DFT results

r2SCAN+rVV10 predicts that TbScS3 (Pnma) has a κ_lat along the a axis at 300 K from the phonon Boltzmann equation in r2SCAN of 2.60 W/m·K, a κL along b at 300 K (r2SCAN, phonon BTE) of 2.36 W/m·K, a lattice thermal conductivity along [001] at 300 K obtained by solving the BTE with r2SCAN force constants of 2.21 W/m·K, a phonon mean free path at 50% cumulative lattice thermal conductivity at 300 K (BTE, r2SCAN) of 14.7 nm, a mean κ_lat at 300 K with no phonon–isotope scattering (r2SCAN phonon BTE) of 2.41 W/m·K and a τ_4ph⁻¹/τ_tot⁻¹ for heat-carrying modes (r2SCAN-BTE, T = 300 K) of 14.2 %.
DFT (r2SCAN) gives CuGaTeS (Cc) a κ_lat along the a axis at 300 K from the phonon Boltzmann equation in r2SCAN of 8.01 W/m·K, a κL along b at 300 K (r2SCAN, phonon BTE) of 7.06 W/m·K, a lattice thermal conductivity along [001] at 300 K obtained by solving the BTE with r2SCAN force constants of 8.65 W/m·K, a phonon mean free path at 50% cumulative lattice thermal conductivity at 300 K (BTE, r2SCAN) of 149.5 nm, a mean κ_lat at 300 K with no phonon–isotope scattering (r2SCAN phonon BTE) of 8.12 W/m·K and a τ_4ph⁻¹/τ_tot⁻¹ for heat-carrying modes (r2SCAN-BTE, T = 300 K) of 11.7 %.
DFT (r2SCAN) predicts that SnGa₂Te (I4̄2d, tetragonal) has a κ_lat along the a axis at 300 K from the phonon Boltzmann equation in r2SCAN of 9.22 W/m·K, a κL along b at 300 K (r2SCAN, phonon BTE) of 9.22 W/m·K, a lattice thermal conductivity along [001] at 300 K obtained by solving the BTE with r2SCAN force constants of 8.20 W/m·K, a phonon mean free path at 50% cumulative lattice thermal conductivity at 300 K (BTE, r2SCAN) of 156.3 nm, a mean κ_lat at 300 K with no phonon–isotope scattering (r2SCAN phonon BTE) of 9.04 W/m·K and a τ_4ph⁻¹/τ_tot⁻¹ for heat-carrying modes (r2SCAN-BTE, T = 300 K) of 12.2 %.
DFT (r2SCAN) predicts that Zn3BeO4 (I-42m) has a κ_lat along the a axis at 300 K from the phonon Boltzmann equation in r2SCAN of 23.68 W/m·K, a κL along b at 300 K (r2SCAN, phonon BTE) of 23.68 W/m·K, a lattice thermal conductivity along [001] at 300 K obtained by solving the BTE with r2SCAN force constants of 21.62 W/m·K, a phonon mean free path at 50% cumulative lattice thermal conductivity at 300 K (BTE, r2SCAN) of 117.1 nm, a mean κ_lat at 300 K with no phonon–isotope scattering (r2SCAN phonon BTE) of 24.75 W/m·K and a τ_4ph⁻¹/τ_tot⁻¹ for heat-carrying modes (r2SCAN-BTE, T = 300 K) of 6.6 %.
DFT (r2SCAN) gives In₂MgCu₂S₅ (Cm, monoclinic) a κ_lat along the a axis at 300 K from the phonon Boltzmann equation in r2SCAN of 5.11 W/m·K, a κL along b at 300 K (r2SCAN, phonon BTE) of 6.24 W/m·K, a lattice thermal conductivity along [001] at 300 K obtained by solving the BTE with r2SCAN force constants of 5.23 W/m·K, a phonon mean free path at 50% cumulative lattice thermal conductivity at 300 K (BTE, r2SCAN) of 145.7 nm, a mean κ_lat at 300 K with no phonon–isotope scattering (r2SCAN phonon BTE) of 5.55 W/m·K and a τ_4ph⁻¹/τ_tot⁻¹ for heat-carrying modes (r2SCAN-BTE, T = 300 K) of 17.4 %.
r2SCAN+rVV10 predicts that β-Li₂SO₄ (P2₁/c, monoclinic) has a κ_lat along the a axis at 300 K from the phonon Boltzmann equation in r2SCAN of 2.92 W/m·K, a κL along b at 300 K (r2SCAN, phonon BTE) of 3.45 W/m·K, a lattice thermal conductivity along [001] at 300 K obtained by solving the BTE with r2SCAN force constants of 2.97 W/m·K, a phonon mean free path at 50% cumulative lattice thermal conductivity at 300 K (BTE, r2SCAN) of 25.9 nm, a mean κ_lat at 300 K with no phonon–isotope scattering (r2SCAN phonon BTE) of 3.08 W/m·K and a τ_4ph⁻¹/τ_tot⁻¹ for heat-carrying modes (r2SCAN-BTE, T = 300 K) of 36.9 %.
DFT (r2SCAN) predicts that ordered AlSb₀.₁₂₅P₀.₈₇₅ (F4̄3m, cubic) has a κ_lat along the a axis at 300 K from the phonon Boltzmann equation in r2SCAN of 43.84 W/m·K, a κL along b at 300 K (r2SCAN, phonon BTE) of 43.84 W/m·K, a lattice thermal conductivity along [001] at 300 K obtained by solving the BTE with r2SCAN force constants of 43.84 W/m·K, a phonon mean free path at 50% cumulative lattice thermal conductivity at 300 K (BTE, r2SCAN) of 179.5 nm, a mean κ_lat at 300 K with no phonon–isotope scattering (r2SCAN phonon BTE) of 44.42 W/m·K and a τ_4ph⁻¹/τ_tot⁻¹ for heat-carrying modes (r2SCAN-BTE, T = 300 K) of 6.9 %.
r2SCAN+rVV10 gives GdLiCl₄ (I4₁/a, tetragonal) (remark: without scattering by spins) a κ_lat along the a axis at 300 K from the phonon Boltzmann equation in r2SCAN of 1.55 W/m·K, a κL along b at 300 K (r2SCAN, phonon BTE) of 1.55 W/m·K, a lattice thermal conductivity along [001] at 300 K obtained by solving the BTE with r2SCAN force constants of 1.76 W/m·K, a mean κ_lat at 300 K with no phonon–isotope scattering (r2SCAN phonon BTE) of 1.63 W/m·K and a highest principal lattice thermal conductivity (LTC) at 300 K from an r2SCAN phonon BTE calculation of 1.76 W/m·K.
DFT (r2SCAN) predicts that Y₃Sb₅O₁₂ (I4̄3m, cubic) has a κ_lat along the a axis at 300 K from the phonon Boltzmann equation in r2SCAN of 1.67 W/m·K, a κL along b at 300 K (r2SCAN, phonon BTE) of 1.67 W/m·K, a lattice thermal conductivity along [001] at 300 K obtained by solving the BTE with r2SCAN force constants of 1.67 W/m·K, a phonon mean free path at 50% cumulative lattice thermal conductivity at 300 K (BTE, r2SCAN) of 39.0 nm, a mean κ_lat at 300 K with no phonon–isotope scattering (r2SCAN phonon BTE) of 1.80 W/m·K and a τ_4ph⁻¹/τ_tot⁻¹ for heat-carrying modes (r2SCAN-BTE, T = 300 K) of 7.1 %.
DFT (r2SCAN) gives Cu2MnGeS4 (Pmn21) (remark: without scattering by spins) a κ_lat along the a axis at 300 K from the phonon Boltzmann equation in r2SCAN of 5.86 W/m·K, a κL along b at 300 K (r2SCAN, phonon BTE) of 5.13 W/m·K, a lattice thermal conductivity along [001] at 300 K obtained by solving the BTE with r2SCAN force constants of 6.12 W/m·K, a mean κ_lat at 300 K with no phonon–isotope scattering (r2SCAN phonon BTE) of 5.74 W/m·K and a highest principal lattice thermal conductivity (LTC) at 300 K from an r2SCAN phonon BTE calculation of 6.12 W/m·K.
DFT (r2SCAN) predicts that Sn₂TiO₆ (P4₂/mnm, tetragonal) has a κ_lat along the a axis at 300 K from the phonon Boltzmann equation in r2SCAN of 17.61 W/m·K, a κL along b at 300 K (r2SCAN, phonon BTE) of 17.61 W/m·K, a lattice thermal conductivity along [001] at 300 K obtained by solving the BTE with r2SCAN force constants of 21.21 W/m·K, a phonon mean free path at 50% cumulative lattice thermal conductivity at 300 K (BTE, r2SCAN) of 62.8 nm, a mean κ_lat at 300 K with no phonon–isotope scattering (r2SCAN phonon BTE) of 19.26 W/m·K and a τ_4ph⁻¹/τ_tot⁻¹ for heat-carrying modes (r2SCAN-BTE, T = 300 K) of 3.6 %.
DFT (r2SCAN) gives Ta₂RuO₇F (Cmmm, orthorhombic) (remark: without scattering by spins) a κ_lat along the a axis at 300 K from the phonon Boltzmann equation in r2SCAN of 12.10 W/m·K, a κL along b at 300 K (r2SCAN, phonon BTE) of 13.34 W/m·K, a lattice thermal conductivity along [001] at 300 K obtained by solving the BTE with r2SCAN force constants of 17.26 W/m·K, a mean κ_lat at 300 K with no phonon–isotope scattering (r2SCAN phonon BTE) of 14.28 W/m·K and a highest principal lattice thermal conductivity (LTC) at 300 K from an r2SCAN phonon BTE calculation of 17.26 W/m·K.
DFT (r2SCAN) predicts that Al4GeO8 (C2/m) has a κ_lat along the a axis at 300 K from the phonon Boltzmann equation in r2SCAN of 16.32 W/m·K, a κL along b at 300 K (r2SCAN, phonon BTE) of 41.28 W/m·K, a lattice thermal conductivity along [001] at 300 K obtained by solving the BTE with r2SCAN force constants of 20.19 W/m·K, a phonon mean free path at 50% cumulative lattice thermal conductivity at 300 K (BTE, r2SCAN) of 50.8 nm, a mean κ_lat at 300 K with no phonon–isotope scattering (r2SCAN phonon BTE) of 27.30 W/m·K and a τ_4ph⁻¹/τ_tot⁻¹ for heat-carrying modes (r2SCAN-BTE, T = 300 K) of 2.7 %.
DFT (r2SCAN) gives Ga8BiAs7 (F-43m) a κ_lat along the a axis at 300 K from the phonon Boltzmann equation in r2SCAN of 18.58 W/m·K, a κL along b at 300 K (r2SCAN, phonon BTE) of 18.58 W/m·K, a lattice thermal conductivity along [001] at 300 K obtained by solving the BTE with r2SCAN force constants of 18.58 W/m·K, a phonon mean free path at 50% cumulative lattice thermal conductivity at 300 K (BTE, r2SCAN) of 107.7 nm, a mean κ_lat at 300 K with no phonon–isotope scattering (r2SCAN phonon BTE) of 18.83 W/m·K and a τ_4ph⁻¹/τ_tot⁻¹ for heat-carrying modes (r2SCAN-BTE, T = 300 K) of 9.0 %.
DFT (r2SCAN) predicts that orthorhombic Nb₂BaO₆ (C222₁, orthorhombic) has a κ_lat along the a axis at 300 K from the phonon Boltzmann equation in r2SCAN of 2.31 W/m·K, a κL along b at 300 K (r2SCAN, phonon BTE) of 1.81 W/m·K, a lattice thermal conductivity along [001] at 300 K obtained by solving the BTE with r2SCAN force constants of 1.79 W/m·K, a phonon mean free path at 50% cumulative lattice thermal conductivity at 300 K (BTE, r2SCAN) of 16.4 nm, a mean κ_lat at 300 K with no phonon–isotope scattering (r2SCAN phonon BTE) of 1.97 W/m·K and a τ_4ph⁻¹/τ_tot⁻¹ for heat-carrying modes (r2SCAN-BTE, T = 300 K) of 10.4 %.
r2SCAN+rVV10 gives 2H-WSe2 (P63/mmc) a κ_lat along the a axis at 300 K from the phonon Boltzmann equation in r2SCAN of 57.66 W/m·K, a κL along b at 300 K (r2SCAN, phonon BTE) of 57.66 W/m·K, a lattice thermal conductivity along [001] at 300 K obtained by solving the BTE with r2SCAN force constants of 2.74 W/m·K, a phonon mean free path at 50% cumulative lattice thermal conductivity at 300 K (BTE, r2SCAN) of 152.3 nm, a mean κ_lat at 300 K with no phonon–isotope scattering (r2SCAN phonon BTE) of 42.36 W/m·K and a τ_4ph⁻¹/τ_tot⁻¹ for heat-carrying modes (r2SCAN-BTE, T = 300 K) of 2.0 %. In the lab, it shows a thermal conductivity of 40 W/(m K) (in the basal plane, 295 K, time-domain thermoreflectance) and a thermal conductivity of 2.45 W/(m K) (along c, 295 K, time-domain thermoreflectance).
DFT (r2SCAN) gives LaYO₄ (Cm, monoclinic) a κ_lat along the a axis at 300 K from the phonon Boltzmann equation in r2SCAN of 9.18 W/m·K, a κL along b at 300 K (r2SCAN, phonon BTE) of 9.16 W/m·K, a lattice thermal conductivity along [001] at 300 K obtained by solving the BTE with r2SCAN force constants of 6.92 W/m·K, a phonon mean free path at 50% cumulative lattice thermal conductivity at 300 K (BTE, r2SCAN) of 33.1 nm, a mean κ_lat at 300 K with no phonon–isotope scattering (r2SCAN phonon BTE) of 8.47 W/m·K and a τ_4ph⁻¹/τ_tot⁻¹ for heat-carrying modes (r2SCAN-BTE, T = 300 K) of 4.8 %.
DFT (r2SCAN) predicts that Al₂Ag₂TeS₃ (C2, monoclinic) has a κ_lat along the a axis at 300 K from the phonon Boltzmann equation in r2SCAN of 0.82 W/m·K, a κL along b at 300 K (r2SCAN, phonon BTE) of 0.75 W/m·K, a lattice thermal conductivity along [001] at 300 K obtained by solving the BTE with r2SCAN force constants of 0.83 W/m·K, a phonon mean free path at 50% cumulative lattice thermal conductivity at 300 K (BTE, r2SCAN) of 10.2 nm, a mean κ_lat at 300 K with no phonon–isotope scattering (r2SCAN phonon BTE) of 0.79 W/m·K and a τ_4ph⁻¹/τ_tot⁻¹ for heat-carrying modes (r2SCAN-BTE, T = 300 K) of 23.0 %.
DFT (r2SCAN) gives Ga₂Cu₂Se₃S (C2, monoclinic) a κ_lat along the a axis at 300 K from the phonon Boltzmann equation in r2SCAN of 7.33 W/m·K, a κL along b at 300 K (r2SCAN, phonon BTE) of 6.82 W/m·K, a lattice thermal conductivity along [001] at 300 K obtained by solving the BTE with r2SCAN force constants of 6.71 W/m·K, a phonon mean free path at 50% cumulative lattice thermal conductivity at 300 K (BTE, r2SCAN) of 175.0 nm, a mean κ_lat at 300 K with no phonon–isotope scattering (r2SCAN phonon BTE) of 7.05 W/m·K and a τ_4ph⁻¹/τ_tot⁻¹ for heat-carrying modes (r2SCAN-BTE, T = 300 K) of 12.6 %.
r2SCAN+rVV10 predicts that AuKSe₂ (P4/mbm, tetragonal) has a κ_lat along the a axis at 300 K from the phonon Boltzmann equation in r2SCAN of 0.83 W/m·K, a κL along b at 300 K (r2SCAN, phonon BTE) of 0.83 W/m·K, a lattice thermal conductivity along [001] at 300 K obtained by solving the BTE with r2SCAN force constants of 7.66 W/m·K, a phonon mean free path at 50% cumulative lattice thermal conductivity at 300 K (BTE, r2SCAN) of 19.4 nm, a mean κ_lat at 300 K with no phonon–isotope scattering (r2SCAN phonon BTE) of 3.14 W/m·K and a τ_4ph⁻¹/τ_tot⁻¹ for heat-carrying modes (r2SCAN-BTE, T = 300 K) of 12.7 %.
r2SCAN+rVV10 gives Ga₄CdAs₄S (R3m, rhombohedral) a κ_lat along the a axis at 300 K from the phonon Boltzmann equation in r2SCAN of 18.92 W/m·K, a κL along b at 300 K (r2SCAN, phonon BTE) of 18.92 W/m·K, a lattice thermal conductivity along [001] at 300 K obtained by solving the BTE with r2SCAN force constants of 9.01 W/m·K, a phonon mean free path at 50% cumulative lattice thermal conductivity at 300 K (BTE, r2SCAN) of 86.8 nm, a mean κ_lat at 300 K with no phonon–isotope scattering (r2SCAN phonon BTE) of 15.98 W/m·K and a τ_4ph⁻¹/τ_tot⁻¹ for heat-carrying modes (r2SCAN-BTE, T = 300 K) of 14.0 %.
DFT (r2SCAN) predicts that Be₂La₂O₅ (C2/c, monoclinic) has a κ_lat along the a axis at 300 K from the phonon Boltzmann equation in r2SCAN of 2.87 W/m·K, a κL along b at 300 K (r2SCAN, phonon BTE) of 2.47 W/m·K, a lattice thermal conductivity along [001] at 300 K obtained by solving the BTE with r2SCAN force constants of 2.79 W/m·K, a phonon mean free path at 50% cumulative lattice thermal conductivity at 300 K (BTE, r2SCAN) of 2.7 nm, a mean κ_lat at 300 K with no phonon–isotope scattering (r2SCAN phonon BTE) of 2.71 W/m·K and a τ_4ph⁻¹/τ_tot⁻¹ for heat-carrying modes (r2SCAN-BTE, T = 300 K) of 22.2 %. In experiments on it, the thermal conductivity is 0.047 W/(cm K) (monoclinic, single crystal).
DFT (r2SCAN) predicts that CsDyBeTe3 (Cmcm) has a κ_lat along the a axis at 300 K from the phonon Boltzmann equation in r2SCAN of 1.34 W/m·K, a κL along b at 300 K (r2SCAN, phonon BTE) of 0.35 W/m·K, a lattice thermal conductivity along [001] at 300 K obtained by solving the BTE with r2SCAN force constants of 0.73 W/m·K, a phonon mean free path at 50% cumulative lattice thermal conductivity at 300 K (BTE, r2SCAN) of 8.6 nm, a mean κ_lat at 300 K with no phonon–isotope scattering (r2SCAN phonon BTE) of 0.81 W/m·K and a τ_4ph⁻¹/τ_tot⁻¹ for heat-carrying modes (r2SCAN-BTE, T = 300 K) of 13.5 %.
DFT (r2SCAN) gives Al₂BeSiN₄ (I4̄2m, tetragonal) a κ_lat along the a axis at 300 K from the phonon Boltzmann equation in r2SCAN of 102.00 W/m·K, a κL along b at 300 K (r2SCAN, phonon BTE) of 102.00 W/m·K, a lattice thermal conductivity along [001] at 300 K obtained by solving the BTE with r2SCAN force constants of 118.37 W/m·K, a phonon mean free path at 50% cumulative lattice thermal conductivity at 300 K (BTE, r2SCAN) of 127.5 nm, a mean κ_lat at 300 K with no phonon–isotope scattering (r2SCAN phonon BTE) of 108.58 W/m·K and a τ_4ph⁻¹/τ_tot⁻¹ for heat-carrying modes (r2SCAN-BTE, T = 300 K) of 2.4 %.
DFT (r2SCAN) predicts that ZnAg₂GeTe₄ (I4̄, tetragonal) has a κ_lat along the a axis at 300 K from the phonon Boltzmann equation in r2SCAN of 1.38 W/m·K, a κL along b at 300 K (r2SCAN, phonon BTE) of 1.38 W/m·K, a lattice thermal conductivity along [001] at 300 K obtained by solving the BTE with r2SCAN force constants of 1.41 W/m·K, a phonon mean free path at 50% cumulative lattice thermal conductivity at 300 K (BTE, r2SCAN) of 63.1 nm, a mean κ_lat at 300 K with no phonon–isotope scattering (r2SCAN phonon BTE) of 1.40 W/m·K and a τ_4ph⁻¹/τ_tot⁻¹ for heat-carrying modes (r2SCAN-BTE, T = 300 K) of 24.3 %.
DFT (r2SCAN) predicts that sulvanite-type Cu3TaSe4 (P-43m) has a κ_lat along the a axis at 300 K from the phonon Boltzmann equation in r2SCAN of 5.66 W/m·K, a κL along b at 300 K (r2SCAN, phonon BTE) of 5.66 W/m·K, a lattice thermal conductivity along [001] at 300 K obtained by solving the BTE with r2SCAN force constants of 5.66 W/m·K, a phonon mean free path at 50% cumulative lattice thermal conductivity at 300 K (BTE, r2SCAN) of 152.8 nm, a mean κ_lat at 300 K with no phonon–isotope scattering (r2SCAN phonon BTE) of 5.71 W/m·K and a τ_4ph⁻¹/τ_tot⁻¹ for heat-carrying modes (r2SCAN-BTE, T = 300 K) of 10.1 %.
DFT (r2SCAN) gives β-Ca₂SiO₄ (P2₁/c, monoclinic) a κ_lat along the a axis at 300 K from the phonon Boltzmann equation in r2SCAN of 2.62 W/m·K, a κL along b at 300 K (r2SCAN, phonon BTE) of 3.37 W/m·K, a lattice thermal conductivity along [001] at 300 K obtained by solving the BTE with r2SCAN force constants of 2.64 W/m·K, a phonon mean free path at 50% cumulative lattice thermal conductivity at 300 K (BTE, r2SCAN) of 12.4 nm, a mean κ_lat at 300 K with no phonon–isotope scattering (r2SCAN phonon BTE) of 2.90 W/m·K and a τ_4ph⁻¹/τ_tot⁻¹ for heat-carrying modes (r2SCAN-BTE, T = 300 K) of 12.2 %.
DFT (r2SCAN) gives Pt₂TlSe₃ (P3̄m1, trigonal) a κ_lat along the a axis at 300 K from the phonon Boltzmann equation in r2SCAN of 3.94 W/m·K, a κL along b at 300 K (r2SCAN, phonon BTE) of 3.94 W/m·K, a lattice thermal conductivity along [001] at 300 K obtained by solving the BTE with r2SCAN force constants of 0.41 W/m·K, a phonon mean free path at 50% cumulative lattice thermal conductivity at 300 K (BTE, r2SCAN) of 34.3 nm, a mean κ_lat at 300 K with no phonon–isotope scattering (r2SCAN phonon BTE) of 2.87 W/m·K and a τ_4ph⁻¹/τ_tot⁻¹ for heat-carrying modes (r2SCAN-BTE, T = 300 K) of 12.0 %.
DFT (r2SCAN) gives CaB₂C₂ (I4/mcm, tetragonal) a κ_lat along the a axis at 300 K from the phonon Boltzmann equation in r2SCAN of 44.67 W/m·K, a κL along b at 300 K (r2SCAN, phonon BTE) of 44.67 W/m·K, a lattice thermal conductivity along [001] at 300 K obtained by solving the BTE with r2SCAN force constants of 14.39 W/m·K, a phonon mean free path at 50% cumulative lattice thermal conductivity at 300 K (BTE, r2SCAN) of 25.8 nm, a mean κ_lat at 300 K with no phonon–isotope scattering (r2SCAN phonon BTE) of 38.68 W/m·K and a τ_4ph⁻¹/τ_tot⁻¹ for heat-carrying modes (r2SCAN-BTE, T = 300 K) of 7.8 %.
DFT (r2SCAN) gives MgSiTeO₆ (P3̄1c, trigonal) a κ_lat along the a axis at 300 K from the phonon Boltzmann equation in r2SCAN of 20.04 W/m·K, a κL along b at 300 K (r2SCAN, phonon BTE) of 20.04 W/m·K, a lattice thermal conductivity along [001] at 300 K obtained by solving the BTE with r2SCAN force constants of 7.72 W/m·K, a phonon mean free path at 50% cumulative lattice thermal conductivity at 300 K (BTE, r2SCAN) of 59.0 nm, a mean κ_lat at 300 K with no phonon–isotope scattering (r2SCAN phonon BTE) of 16.36 W/m·K and a τ_4ph⁻¹/τ_tot⁻¹ for heat-carrying modes (r2SCAN-BTE, T = 300 K) of 3.8 %.
r2SCAN+rVV10 gives InZnPS (R3m, rhombohedral) a κ_lat along the a axis at 300 K from the phonon Boltzmann equation in r2SCAN of 14.68 W/m·K, a κL along b at 300 K (r2SCAN, phonon BTE) of 14.68 W/m·K, a lattice thermal conductivity along [001] at 300 K obtained by solving the BTE with r2SCAN force constants of 17.05 W/m·K, a phonon mean free path at 50% cumulative lattice thermal conductivity at 300 K (BTE, r2SCAN) of 184.4 nm, a mean κ_lat at 300 K with no phonon–isotope scattering (r2SCAN phonon BTE) of 15.73 W/m·K and a τ_4ph⁻¹/τ_tot⁻¹ for heat-carrying modes (r2SCAN-BTE, T = 300 K) of 16.4 %.
r2SCAN+rVV10 predicts that olivine-type Mg₂GeS₄ has a κ_lat along the a axis at 300 K from the phonon Boltzmann equation in r2SCAN of 3.41 W/m·K, a κL along b at 300 K (r2SCAN, phonon BTE) of 4.74 W/m·K, a lattice thermal conductivity along [001] at 300 K obtained by solving the BTE with r2SCAN force constants of 6.27 W/m·K, a phonon mean free path at 50% cumulative lattice thermal conductivity at 300 K (BTE, r2SCAN) of 48.8 nm, a mean κ_lat at 300 K with no phonon–isotope scattering (r2SCAN phonon BTE) of 4.90 W/m·K and a τ_4ph⁻¹/τ_tot⁻¹ for heat-carrying modes (r2SCAN-BTE, T = 300 K) of 4.9 %.